First-principles data

Calculations on HfZrSnO6 (space group P3m1) with MACE-MPA-0 (machine-learned potential) (remark: without LO-TO splitting) yield a highest zone-center phonon of 600 cm-1.

Calculations on Ga5N4As (space group I-4m2) with GFN1-xTB (tight binding) yield a shear modulus (Hill average) of 39.89 GPa, a Young's modulus (Hill average) of 103.4 GPa, an elastic constant C11 of 152.9 GPa, an elastic constant C12 of 51.86 GPa, an elastic constant C13 of 60.62 GPa and an elastic constant C33 of 115.1 GPa.

With PBEsol, we obtain for Rb2PtH4 (space group I4/mmm) an elastic constant C33 of 32.40 GPa, an elastic constant C44 of 7.67 GPa, a Poisson's ratio (Hill average) of 0.305, a longitudinal speed of sound in a polycrystal of 2.408 km/s, a transverse speed of sound in a polycrystal of 1.277 km/s and an elastic Debye temperature of 156.0 K.

Calculations on TiCu (space group P-6m2) with vdW-DF-cx yield a calculated band gap of 0.00 eV.

With PBEsol, we obtain for ZnTe (space group P6_422) a bulk modulus of 56 GPa. Experiment gives ZnTe (F-43m) a bulk modulus of 51 GPa.

Calculations on Ti2SiGe (space group C2/m) with PBEsol yield a lowest optical phonon at the zone centre (negative if imaginary) of 44.68 cm⁻¹.

With optB88-vdW, we obtain for ZnIn4GeN6 (space group Cm) a volume of 14.7 Å³/atom.

With r2SCAN, we obtain for GeTiO3 (space group Amm2) a calculated smallest direct gap of 2.470 eV.

Calculations on ScI3 (space group P-31m) with HSE06 yield a calculated band gap of 2.85 eV.

With PBE, we obtain for ZrTiGe2Si2 (space group P2) (ε_biax = +0.5% in the (001) plane) a density of states within about 0.4 eV of the Fermi level of 0.380 states/eV per atom, an energy relative to the unstrained cell of 0.563 meV/atom and a mean in-plane stress, positive in tension of 1.232 GPa.

Calculations on wurtzite BAs with GFN1-xTB (tight binding) yield a volume of 13.1 Å³/atom. When BAs (F-43m) is measured, the volume is 13.63 Å³/atom (diffraction).

With PET-OMat-S (machine-learned potential), we obtain for KIrMnAs2 (space group I-4m2) a volume of 21.6 Å³/atom.

Calculations on 4H-SiC (space group P6_3mc) with GFN1-xTB (tight binding) yield a volume of 11.3 Å³/atom. As measured, SiC (R3m) has a volume of 10.33 Å³/atom (diffraction).

Calculations on a nanosheet of Nb2SeTe3 (-0.8% uniaxial strain along the shortest lattice vector) with PBEsol yield a density of states within about 0.2 eV of the Fermi level of 0.919 states/eV per atom, an energy relative to the unstrained cell of 0.461 meV/atom and a uniaxial stress, positive in tension of -0.249 N/m.

With PBE, we obtain for Hf4Co7Ge6 (space group Im-3m) a largest spin moment on one atom of 0.000 μB.

With r2SCAN+D3(BJ), we obtain for In8TeS3Se4 (space group P3m1) a calculated band gap of 0.58 eV.

Calculations on MgAlPO5 (space group P2_1/c) ([010], [001] shear strain component = +3.38%) with PET-OMat-S (machine-learned potential) yield an energy relative to the unstrained cell of 2.095 meV/atom and a shear stress of 1.538 GPa.

With PET-OMat-S (machine-learned potential), we obtain for In2Ga4P3As3 (space group P3m1) an elastic constant C44 of 29.05 GPa, a Poisson's ratio (Hill average) of 0.262, a Vickers hardness (empirical estimate) of 5.114 GPa, a longitudinal speed of sound in a polycrystal of 4.714 km/s, a transverse speed of sound in a polycrystal of 2.676 km/s and an elastic Debye temperature of 306.3 K.

With MACE-MPA-0 (machine-learned potential), we obtain for Cu2GaAlO4 (space group P-3m1) a shear modulus (Hill average) of 64.24 GPa, a Young's modulus (Hill average) of 168.8 GPa, an elastic constant C11 of 232.9 GPa, an elastic constant C12 of 79.47 GPa, an elastic constant C13 of 86.83 GPa and an elastic constant C33 of 445.0 GPa.

Calculations on TiW4 (space group C2/m) (-2.25% uniaxial strain along [010], other dimensions held) with EAM (force field) yield an energy relative to the unstrained cell of 11.35 meV/atom and a uniaxial stress, positive in tension of -10.15 GPa.

Calculations on HfSeTe (space group P3m1) (+3% uniaxial strain along [11-20]) with PBE+D3(BJ) yield a volume of 26.9 Å³/atom.

With PBE, we obtain for CsYMg8 (space group C2/m) a mean distance from the Mg site to its first shell of neighbours of 3.217 Å.

With PBE, we obtain for TiPtSi2 (space group Pmn2_1) (ε_biax = -2% in the (100) plane) a longest distance from Ti to its first shell of neighbours of 3.068 Å and a strain normal to the (100) plane of 2.311 %.

With PBE, we obtain for Li2SrHfGe2 (space group P-62m) (remark: without LO-TO splitting) a highest zone-center phonon of 423 cm-1.

Calculations on Cs2LiInCl6 (space group Fm-3m) with PBE yield a volume of 28.9 Å³/atom. In the lab, Cs2LiInCl6 (R-3m) shows a volume of 28.02 Å³/atom (diffraction).

With AM05, we obtain for AlN a calculated smallest direct gap of 4.039 eV. In the lab, AlN (P63mc) shows a band gap of 6.28 eV.

Calculations on Pb2TiSnO6 (space group Pmm2) with PW91 yield a calculated band gap of 1.88 eV.

With PET-OMat-S (machine-learned potential), we obtain for RuRhAl2 (space group P4/mmm) a volume of 13.5 Å³/atom.

With PBEsol, we obtain for MgZn2O3 (space group P3m1) ((0001) plane strained biaxially by +2.4%, remaining dimensions unchanged) a mean distance to the nearest neighbour of 2.007 Å, a shortest distance from O to its first shell of neighbours of 1.997 Å and a longest distance from O to its first shell of neighbours of 2.016 Å.

With SCAN, we obtain for HfWSn2O8 (space group Pmmm) a density of states within about 0.4 eV of the Fermi level of 0.273 states/eV per atom.

With rev-vdW-DF2, we obtain for WVSe2Te2 (space group P3m1) (using the WMoSe2Te2 cell parameters) (remark: doubtful) a density of states within about 0.2 eV of the Fermi level of 0.235 states/eV per atom and a spin polarisation near the Fermi level of -35.29 %.

Calculations on SnSTe (space group P3m1) with rev-vdW-DF2 yield a lattice constant a of 3.896 Å, a lattice constant c of 12.45 Å, a density of 5.649 g/cm³ and a mean distance to the nearest neighbour of 2.800 Å.